With HSE06 hybrid DFT, we obtain for GaBP2 (P3m1, No. 156) (+3% biaxial strain in the (0001) plane) (remark: without LO-TO splitting) a highest Γ-point phonon frequency of 750 cm⁻¹.
With HSE06 hybrid DFT, we obtain for Y2ZrAs3 (I4/mmm, No. 139) (remark: without LO-TO splitting) a highest Γ-point phonon frequency of 229 cm⁻¹.
Calculations on AgCuCdSiSe4 (I-4, No. 82) (+3.6% uniaxial strain along [110]) with r2SCAN meta-GGA (remark: without LO-TO splitting) yield a highest Γ-point phonon frequency of 390 cm⁻¹.
Calculations on Mg3Hg3S4Se2 (P3m1, No. 156) (on the lattice of Cd3Hg3S4Se2) with DFT (PBEsol) (remark: without LO-TO splitting) yield a highest Γ-point phonon frequency of 344 cm⁻¹.
Calculations on LiK2BiBr6 (R3, No. 146) with HISS (remark: without LO-TO splitting) yield a highest Γ-point phonon frequency of 194 cm⁻¹.
With HSE06 hybrid DFT, we obtain for HfPdAgCd (F-43m, No. 216) (remark: without LO-TO splitting) a highest Γ-point phonon frequency of 150 cm⁻¹.
Calculations on Nb3MoRu2 (Cmmm) (-0.75% biaxial strain in the (001) plane) with r2SCAN meta-GGA (remark: without LO-TO splitting) yield a highest Γ-point phonon frequency of 260 cm⁻¹.
Calculations on Sr2NF (R-3m, No. 166) with r2SCAN meta-GGA (remark: without LO-TO splitting) yield a highest Γ-point phonon frequency of 431 cm⁻¹.
With optPBE-vdW, we obtain for Sc3AlSi2 (Immm, No. 71) (remark: without LO-TO splitting) a highest Γ-point phonon frequency of 358 cm⁻¹.
Calculations on orthorhombic BaSi2 (Pnma, No. 62) (-0.8% biaxial strain in the (010) plane) with DFT (PBEsol) (remark: without LO-TO splitting) yield a highest Γ-point phonon frequency of 488 cm⁻¹. Experimentally, BaSi2 (orthorhombic, Pnma) has a highest zone-centre phonon of 486 cm⁻¹ (film, Raman microscopy).
Calculations on V2Ru (P-3m1, No. 164) with HSE06 hybrid DFT (remark: without LO-TO splitting) yield a highest Γ-point phonon frequency of 305 cm⁻¹.
With r2SCAN meta-GGA, we obtain for Rh4AgLi (Pmmm, No. 47) (+3.6% shear strain between [010] and [001]) (remark: without LO-TO splitting) a highest Γ-point phonon frequency of 529 cm⁻¹.